{"compound": "Al3InCu2", "space_group": "Fmm2, No. 42", "system": "(110) facet, 6.5 Å film", "method": "PBEsol+D3(BJ)", "remark": "doubtful", "electronic density of states near the Fermi level (within about 0.2 eV) [states/eV per atom]": 0.296}
{"compound": "CuSrBaO2Br", "space_group": "R3m, No. 160", "system": "(11-20) facet, 8.2 Å film", "method": "revTPSS", "E_vac − E_CBM [eV]": 1.21}
{"compound": "Hg2ZnTe3", "system": "(010) film, about 13 Å thick ({110} on the underlying cubic axes), with S for the outermost Te", "method": "r2SCAN+D3(BJ)-ATM", "E_vac − E_CBM [eV]": 4.65}
{"compound": "Al3Co", "space_group": "P4/mmm, No. 123", "system": "neutral Al monovacancy (13-fold site), 32-atom cell", "method": "SCAN", "electronic density of states near the Fermi level (within about 0.4 eV) [states/eV per atom]": 0.445}
{"compound": "Ni2Co4Rh", "space_group": "R3m, No. 160", "method": "SevenNet-l3i5 (machine-learned potential)", "formation enthalpy [eV per atom]": 0.03}
{"compound": "Ga3PAs2", "space_group": "I-4m2", "system": "(100) surface, 5.9 Å film", "method": "PBEsol", "average distance from each atom to its closest neighbor [Å]": 2.397, "film thickness (nucleus to nucleus) [Å]": 4.487, "smallest interatomic separation [Å]": 2.348}
{"compound": "PbZnO2", "space_group": "P4mm", "system": "sheet, 3 layers", "method": "r²SCAN", "remark": "doubtful", "E_vac − E_CBM [eV]": 3.48}
{"compound": "Ni3Pd2PtSi3", "space_group": "Amm2, No. 38", "method": "PBEsol", "formation enthalpy [eV per atom]": -0.70}
{"compound": "Al2GaIn2Sb5", "space_group": "R3m, No. 160", "method": "PBE", "mean atomic volume [Å^3/atom]": 32.6}
{"compound": "Ga4P3N", "space_group": "P-43m, No. 215", "system": "neutral antisite P on the Ga sublattice, 32-atom cell", "method": "PBE", "max. displacement of host atoms [Å]": 0.461}
{"compound": "Cs2TiBrICl4", "space_group": "I4mm", "system": "(100) surface, 3.7 Å film", "method": "LDA", "ionization energy [eV]": 6.34}
{"compound": "δ-WN", "space_group": "P-6m2", "method": "PBEsol", "a-axis lattice constant [Å]": 2.839, "lattice constant c [Å]": 2.881, "ρ_calc [g/cm³]": 16.33, "average distance from each atom to its closest neighbor [Å]": 2.182, "smallest interatomic separation [Å]": 2.182, "experimental value": "a = 2.893, c = 2.826 Å (simple hexagonal, 298 K), density 15940 kg/m³, or 15.94 g/cm³ (hexagonal)"}
{"compound": "half-Heusler NiScSb", "space_group": "F-43m, No. 216", "system": "(110) facet, 8.5 Å film", "method": "r²SCAN", "E_vac − E_CBM [eV]": 3.69}
{"compound": "CuSr2O4", "space_group": "I4/mmm, No. 139", "method": "PBE", "remark": "doubtful", "electronic density of states near the Fermi level (within about 0.2 eV) [states/eV per atom]": 0.317}
{"compound": "MnNa2Cl4", "space_group": "Pbam, No. 55", "system": "(010) facet, 11.8 Å film", "method": "BLYP", "remark": "doubtful: it includes the strain energy of another functional's geometry", "E_surf [J m⁻²]": 0.23}
{"compound": "Hf3S2Se3Te", "space_group": "P3m1", "system": "neutral Li interstitial, 36-atom cell, from the pure elements", "method": "PBE+D3(BJ)", "defect formation energy [eV]": -1.65}
{"compound": "TiO2", "space_group": "P6222, No. 180", "method": "revPBE", "mean atomic volume [Å^3/atom]": 20.5, "experimental value": "TiO2 (P42/mnm): volume 10.41 Å³/atom (diffraction)"}
{"compound": "Hf3GeO8", "space_group": "P-43m, No. 215", "system": "neutral H in an interstitial position, 24-atom cell, from the pure elements", "method": "SevenNet-l3i5 (machine-learned potential)", "defect formation energy [eV]": 1.78}
{"compound": "Au3AsS3", "space_group": "R3c, No. 161", "method": "LAK", "effective mass of electrons [mₑ]": 0.33}
{"compound": "Sc2Pt3Si2", "system": "(010) film, about 9 Å thick, with Hf for the outermost Sc", "method": "PBE", "work function Φ [eV]": 4.21}
{"compound": "Ti2HfN3", "space_group": "P-3m1, No. 164", "system": "B substituting for N (next to 3 Hf and 3 Ti), 1 in 12", "method": "SevenNet-0 (machine-learned potential)", "ΔE_sub [eV]": 2.63}
{"compound": "Cs2CdF4", "space_group": "I4/mmm", "system": "(001) surface, 22.3 Å film", "method": "PBE", "theoretical minimum direct energy gap [eV]": 4.554}
{"compound": "Cu2SeBr", "space_group": "R3m, No. 160", "system": "(11-20) facet, 5.8 Å film", "method": "MACE-MPA-0 (machine-learned potential)", "E_surf [J m⁻²]": 0.20}
{"compound": "In2PAs", "space_group": "P3m1, No. 156", "method": "PBE0@PBE", "theoretical minimum direct energy gap [eV]": 1.403}